Calculated properties

According to HISS, Y6BiSe5 in C2/m has a N(E) within ~0.4 eV of E_F of 0.375 states/eV per atom. According to HSE06, the neutral V_Zn defect (site 1 of 2) in ordered Mg0.25Zn0.75O in Cmcm (32-atom cell) has a computed largest E_g near the Fermi energy of 2.434 eV, a computed HOMO-LUMO gap of 0.243 eV, a total magnetic moment per cell of 2 Bohr magnetons and a maximum local spin moment of 0.571 Bohr magnetons. In experiments on Mg0.25Zn0.75O (alloy, wurtzite, P63mc), the band gap is 3.8 eV (film, 300 K, optical absorption). According to PBEsol, the (110) face of Mg-Cu compound MgCu5 in C2/m (10.0 Å film) has a work function of 4.53 eV. At the PBEsol level, Cl substituting for Se (site 2 of 8) in V9Se8 in P1 (1 in 16) shows a N(E) within ~0.4 eV of E_F of 0.630 states/eV per atom. At the r²SCAN level, the titanium ruthenium nickel silicide Ti4RuNi3Si4 in Pm shows an a of 6.188 Å, a length of lattice vector b of 3.668 Å and a length of lattice vector c of 7.056 Å. At the LDA level, a neutral vanadium antisite on the Co site in V-Co-Ga compound VCo2Ga3 in P4/mmm (24-atom cell) shows a N(E) within ~0.4 eV of E_F of 0.772 states/eV per atom, a spin polarization P close to the Fermi level of 2.29 %, a total magnetic moment per cell of 2.368 Bohr magnetons and a maximum local spin moment of 1.120 Bohr magnetons. According to MACE-MPA-0 (machine-learned potential), the Sc-Zr-Rh compound ScZr5Rh6 in Cmmm has a volume per atom of 17.8 Å³/atom. According to HSE06, the neutral La_Zr defect in lanthanum zirconium arsenide LaZrAs in P4/nmm (24-atom cell, from the pure elements) (remark: doubtful: it includes the strain energy of another functional's geometry) has a formation energy of 1.02 eV. According to PBEsol, the Pb_In defect (site 2 of 3) in bismuth indium selenide BiIn3Se6 in P21/m (1 in 12) has a substitution energy E_sub of 0.83 eV. At the r2SCAN+D3(BJ) level, Ga3NP2 in R3 shows a computed HOMO-LUMO gap of 0.000 eV. At the PBEsol+SOC level, the (111) surface of Cs2UBr6 in Fm-3m (19.1 Å film) (remark: doubtful: differences from other cells or methods may come from unequal k-meshes, smearings or other settings) shows a magnetization M of 0.17 μB/atom. At the PBEsol level, a two-dimensional structure of bismuth telluride chloride (BiTeCl) in P63mc (3 layers) (remark: doubtful) shows an ionization energy of 4.39 eV. At the HISS level, Sn2CdTeS2 in Cmcm (remark: doubtful: the cell and its end members may not have kept one structure) shows an energy of mixing ΔE_mix (reference states: Sn2CdS3 and Sn2CdTe3, both in space group I4/mmm) of 57.98 meV/atom. According to HISS, the (100) surface of MgZnO2 in P4/nmm (4.5 Å film) has an EA of 3.34 eV. At the TM level, the Ag_Ni defect in Mg-Ni compound MgNi2 in Fd-3m (1 in 16) (remark: doubtful: it includes the strain energy of another functional's geometry) shows a substitution energy E_sub of 0.80 eV. According to PBEsol, the (110) face of Al2NP in Pmc21 (12.0 Å film) has an EA of 3.82 eV. At the HSE06 level, the (11-20) face of Ni-Ga-Al compound Ni2Ga2Al in P-3m1 (6.0 Å film) shows a work function of 4.74 eV. At the PBEsol+SOC level, the neodymium phosphide NdP5 in P21/m (remark: doubtful: the result may owe much to the strain of another method's geometry) shows a N(E) within ~0.4 eV of E_F of 0.930 states/eV per atom. According to MACE-MPA-0 (machine-learned potential), the Ti-Mo-Co compound Ti3MoCo2 in P4/mmm has a bulk modulus B of 165 GPa. At the HSE06 level, Hf4Zr4CN in C2/m shows a formation energy of -0.59 eV/atom. At the PET-OMAD-S (machine-learned potential) level, the (110) face of Ta-Ru-Ir-Al compound Ta2Ru3IrAl2 in P4mm (10.8 Å film) shows a surface energy of 2.26 J/m². At the HSE06 level, the (100) surface of CsLiCdTe2 in I-4m2 (11.5 Å film) shows an EA of 2.72 eV. At the HSE06 level, the (010) face of silver aluminum telluride Ag2AlTe3 in Cc (6.6 Å film) shows a computed band-gap energy of 0.00 eV. According to r2SCAN+SOC, Bi substituting for Sn (site 1 of 2) in Si2GeSn in R3m (1 in 8) (remark: doubtful: it includes the strain energy of another functional's geometry) has a substitution energy E_sub of 1.40 eV. At the PBEsol level, ordered MoAs0.75P0.25 in Pm shows a polycrystalline longitudinal elastic wave velocity v_l of 6.194 km s⁻¹, a polycrystalline shear wave velocity of 3.395 km s⁻¹ and a Debye temperature from elastic constants of 452.5 K. At the PET-OMat-S+D3(BJ) (machine-learned potential) level, a neutral Se vacancy (site 1 of 2) in InGa3Te2Se2 in R3m (32-atom cell, from the pure elements) shows a formation energy of 2.57 eV. At the HSE06 level, Ag substituting for Si in NiSi2 in Fm-3m (1 in 16) shows a substitution energy E_sub of 0.59 eV. According to HSE06, the (001) face of Nb-Mo-Pt compound Nb6Mo5Pt in Immm (13.5 Å film) (remark: doubtful: it includes the strain energy of another functional's geometry) has a surface energy of 3.22 J/m². At the PBEsol level, the neutral V_S defect in ordered GeS0.5Te0.5 in R3m (28-atom cell) shows an average nearest-neighbor outward relaxation at the defect site of -0.105 Å and a maximum host-atom displacement of 0.136 Å. According to HSE06, Cu substituting for Mg (12-fold site) in Mg6ZnIn2 in P-62m (1 in 18) has a N(E) within ~0.4 eV of E_F of 0.341 states/eV per atom. According to r²SCAN, the (10-11) face of Au-Ag-Zn compound Au2AgZn4 in R-3m (11.1 Å film) has a work function of 4.11 eV. At the PBEsol+DMFT level, the Sn_Al defect in iron aluminum germanide Fe7Al4Ge6 in Im-3m (1 in 8) shows a maximum long-time d-shell magnetic moment in the paramagnetic phase of 1.081 Bohr magnetons and a largest instantaneous d-shell magnetic moment of 1.918 Bohr magnetons.